Computed values

PbGeBr4 (space group P2/m) by SCAN+rVV10 => mean atomic volume 32.0 Å^3/atom
HoKSe$_2$ (space group R$\bar{3}$m) by PET-OMat-S (machine-learned potential) => mean atomic volume 29.3 Å^3/atom
Ca$_2$MnO$_3$ (space group Immm) by DFT (PBEsol) => mean atomic volume 12.5 Å^3/atom
CoAgAl2 (space group Fm-3m), at 10 GPa by DFT (PBEsol) => mean atomic volume 12.7 Å^3/atom
Ba$_2$PbZr$_2$O$_7$ (space group I4/mmm), pressure: 10 GPa by DFT (PBEsol) => mean atomic volume 14.6 Å^3/atom
ZnPd$_2$In (space group P4/mmm) by HSE06 hybrid DFT => mean atomic volume 15.9 Å^3/atom
Ta$_2$NbSe$_4$ (space group Pm) by r2SCAN meta-GGA => mean atomic volume 21.9 Å^3/atom
PtPd2Ga (space group Fmmm) by PET-MAD-S 1.6 (machine-learned potential) => mean atomic volume 14.9 Å^3/atom
Hg3SeTe2 (space group I-4m2), at 4 GPa by r2SCAN meta-GGA => mean atomic volume 31.1 Å^3/atom
IrNiSi (space group P4/nmm), at 6 GPa by BEEF-vdW => mean atomic volume 12.3 Å^3/atom
SrCaPd$_2$Al$_6$ (space group Amm2) by DFT (PBEsol) => mean atomic volume 20.0 Å^3/atom
Fe$_2$P$_2$O$_7$ (space group C2/m), +0.5% uniaxial deformation along [010] by r2SCAN meta-GGA => mean atomic volume 10.9 Å^3/atom [lab value: unstrained Fe2P2O7 (P21/c): volume 11.11 Å³/atom (298 K, diffraction)]
Nb$_3$Ru (space group Pm$\bar{3}$n), -0.5% uniaxial deformation along [111] by r2SCAN+rVV10 => mean atomic volume 16.8 Å^3/atom
ScTiPd$_6$ (space group P4/mmm), under biaxial strain of +2% in the (001) plane by DFT (PBEsol) => mean atomic volume 15.1 Å^3/atom
Ti2Ta2Nb2C3 (space group C2/m) by rev-vdW-DF2 => mean atomic volume 13.7 Å^3/atom
SrCu$_2$TiS$_4$ (space group I222), pressure: 3 GPa by PET-OMAD-S (machine-learned potential) => mean atomic volume 18.8 Å^3/atom